DFT results

r²SCAN predicts that CuCd2GaSe4 [Pmn21] has a cell volume per atom of 25.2 Å^3/atom.
GGA-PBEsol predicts that InCu5Ga2 [I4/mmm] has a cell volume per atom of 13.4 Å^3/atom.
r²SCAN gives Pd8Ag [I4/mmm] a cell volume per atom of 15.2 Å^3/atom.
PET-OMAD-S (machine-learned potential) gives PdAg2 [I4/mmm] a cell volume per atom of 15.8 Å^3/atom.
r²SCAN predicts that Mg2La3In [P4/mmm] has a cell volume per atom of 31.4 Å^3/atom.
SevenNet-l3i5 (machine-learned potential) gives Rb2TiF5 [Immm] a cell volume per atom of 19.4 Å^3/atom.
GGA-PBEsol gives IrCu2 [P-3m1] a cell volume per atom of 12.5 Å^3/atom.
GGA-PBEsol gives NiWO4 [P21/c] a cell volume per atom of 10.6 Å^3/atom. Experiment gives NiWO4 (P2/c) a volume of 10.65 Å³/atom (diffraction).
HISS predicts that V7Pd [Im-3m] has a cell volume per atom of 13.0 Å^3/atom.
r2SCAN+rVV10 gives Mg4In2N [I41/amd] a cell volume per atom of 18.0 Å^3/atom.
HSE gives MgHg2Zn2Te5 [I-4m2] a cell volume per atom of 32.4 Å^3/atom.
r²SCAN predicts that Y5CS5 [C2/m] has a cell volume per atom of 22.1 Å^3/atom.
GGA-PBEsol predicts that MgSc2Pd3 [P-3m1] has a cell volume per atom of 16.8 Å^3/atom.
r2SCAN+D3(BJ)-ATM gives Zn6S5Te [C2] a cell volume per atom of 20.7 Å^3/atom.
MACE-MPA-0 (machine-learned potential) gives CoCu5Al [R3m] a cell volume per atom of 12.3 Å^3/atom.
r²SCAN gives Ni3In4 [C2/m] a cell volume per atom of 17.9 Å^3/atom.
HSE gives CsCl-type KF a cell volume per atom of 16.8 Å^3/atom. Experimentally, KF (Fm-3m) has a volume of 19.11 Å³/atom (diffraction).
optB88-vdW gives Mo2WAl [P4/mmm] a cell volume per atom of 15.7 Å^3/atom.
GGA-PBEsol gives TiCu2Ag6 [Immm] a cell volume per atom of 15.5 Å^3/atom.
rev-vdW-DF2 gives Hf2ZrSe6 [C2/m] a cell volume per atom of 24.9 Å^3/atom.
r²SCAN predicts that TaCo6Al5 [Cmmm] (remark: doubtful) has a cell volume per atom of 11.9 Å^3/atom.
PET-OMat-S (machine-learned potential) gives BeZn3S4 [I-42m] a cell volume per atom of 18.6 Å^3/atom.
r²SCAN predicts that Rb2LiRhBr6 [P-3m1] has a cell volume per atom of 30.3 Å^3/atom.
MACE-MPA-0 (machine-learned potential) gives Ta2WMn [Pmma] a cell volume per atom of 15.9 Å^3/atom.